Calculated properties

rhombohedral Zr3NbC4 [R-3m, #166], neutral Zr vacancy defect (Vac_Zr) (site 1 of 2), 32-atom cell, from the pure elements by PBE → defect formation enthalpy ΔHf 7.96 eV
Ga6Te4SeS, 2D sheet by r2SCAN → formation energy -0.50 eV/atom
trigonal Zr2TiN3 [P-3m1, #164], neutral N vacancy defect (Vac_N) (next to 6 Zr), 24-atom cell, from the pure elements by PBEsol → defect formation enthalpy ΔHf 3.59 eV
wurtzite InP [P63mc, #186], (10-10) surface, 10.8 Å film by HSE06@PBE → calculated direct band gap 1.630 eV; vs measured: InP (P63mc): band gap = 1.42 eV (nanostructure, 300 K, photoluminescence)
orthorhombic Ni4Pt2Si3 [Amm2, #38] by SevenNet-l3i5 (machine-learned potential) → formation energy -0.60 eV/atom
SrCuFeO3 [Amm2] by MACE-MPA-0 (machine-learned potential) (remark: without LO-TO splitting) → highest optical phonon frequency at Γ 492 cm-1
luzonite-type AlGa3As4, neutral H interstitial defect (H_i), 64-atom cell, from the pure elements by r2SCAN+rVV10 (remark: doubtful: it includes the strain energy of another functional's geometry) → defect formation enthalpy ΔHf 1.92 eV
CoNiSi4 [P4/mmm], Ga substituting for Co, 1 in 4 by PBE → substitution energy E_sub 3.77 eV
B2NP [P3m1], neutral P-on-N antisite, 36-atom cell by LAK → calculated largest eigenvalue gap in the neighborhood of the Fermi level 0.942 eV, calculated highest occupied to lowest unoccupied eigenvalue gap 0.942 eV
rhombohedral GeSb2Se4 [R3m, #160] by rev-vdW-DF2 (remark: doubtful: the gap is so narrow that the bands may be inverted) → harmonic average of the effective mass of holes over crystal directions 0.144 m_e
Mg5CdO6 [C2/m], (100) surface, 13.9 Å film by r2SCAN → calculated direct band gap 1.558 eV
trigonal In3GaTeSe3 [P3m1, #156] by PBE+D3(BJ) → Hill shear modulus 15.62 GPa, Young's modulus (Voigt–Reuss–Hill average) 39.36 GPa, elastic stiffness coefficient c11 65.42 GPa, elastic stiffness coefficient c12 21.42 GPa
rhombohedral SrMgSe2 [R-3m, #166], neutral Mg vacancy defect (Vac_Mg), under -1.5% of biaxial strain in the (0001) plane ({111} on the underlying cubic axes), 28-atom cell, from the pure elements by LDA (remark: doubtful: it includes the strain energy of another functional's geometry) → defect formation enthalpy ΔHf 5.06 eV
tetragonal Hf2TiZrO8 [P-42m, #111] by PBEsol → ε∞ (isotropic average) 5.649, long-wavelength refractive index n∞ averaged over polarisation directions 2.377, ne − no 0.000
trigonal Al3NP2 [P3m1, #156], neutral Al vacancy defect (Vac_Al) (next to 3 N and 1 P), 24-atom cell by PBE (remark: doubtful: the moment doesn't fit the electron count, so bands are partly filled on this k-mesh) → net spin magnetic moment per cell 1.746 μB, maximum local spin moment 0.156 μB
orthorhombic Pb4SnSeTe4 [Imm2, #44] by HSE06 → calculated direct band gap 0.804 eV